{"formula": "germanium diarsenide", "sg": "Pbam, orthorhombic", "experiment": "band gap = 1.06 eV (orthorhombic GeAs2 type)", "xc": "HSE06+D3", "computed lowest direct bandgap [eV]": 1.09, "computed E_gap with SO coupling [eV]": 1.02, "density [g/cm³]": 5.56, "formation energy ΔE_cp relative to the most competing phases [meV atom⁻¹]": -8}
{"formula": "1T-platinum disulfide", "xc": "optB88-vdW", "computed lowest direct bandgap [eV]": 0.74}
{"formula": "Li4NpO5", "sg": "I4/m, tetragonal", "xc": "HSE", "computed lowest direct bandgap [eV]": 4.27, "density [g/cm³]": 5.88, "formation energy ΔE_cp relative to the most competing phases [meV atom⁻¹]": -17}
{"formula": "CdAlSbSe", "sg": "Pca21, orthorhombic", "xc": "HSE", "computed lowest direct bandgap [eV]": 1.78}
{"formula": "Ni2In-type barium fluoride", "experiment": "BaF2 (Fm-3m): smallest direct gap = 11.0 eV (far-UV reflectance), band gap = 10.5 eV", "xc": "HSE", "computed lowest direct bandgap [eV]": 8.18, "computed E_gap with SO coupling [eV]": 7.99}
{"formula": "Li3PaS4", "sg": "P2/c", "xc": "HSE", "computed lowest direct bandgap [eV]": 2.80}
{"formula": "CuRhSnS4", "sg": "Imma, orthorhombic", "xc": "HSE", "computed lowest direct bandgap [eV]": 1.72, "computed E_gap with SO coupling [eV]": 1.69, "density [g/cm³]": 5.25, "formation energy ΔE_cp relative to the most competing phases [meV atom⁻¹]": -79}
{"formula": "MgGa2SnN4", "sg": "Pmn21", "xc": "HSE", "computed lowest direct bandgap [eV]": 2.61, "computed E_gap with SO coupling [eV]": 2.61}
{"formula": "Sr2MnSn2O8", "sg": "C2/m, monoclinic", "xc": "HSE", "computed lowest direct bandgap [eV]": 4.36}
{"formula": "La10S19", "sg": "P42/n, tetragonal", "xc": "HSE", "computed lowest direct bandgap [eV]": 1.37, "computed E_gap with SO coupling [eV]": 1.37}
{"formula": "CsHoCdTe3", "sg": "Cmcm, orthorhombic", "xc": "HSE", "remark": "4f levels left out", "computed lowest direct bandgap [eV]": 2.26, "computed E_gap with SO coupling [eV]": 1.95}
{"formula": "Ca3C3Cl2", "sg": "Cmcm, orthorhombic", "xc": "HSE", "computed lowest direct bandgap [eV]": 2.08}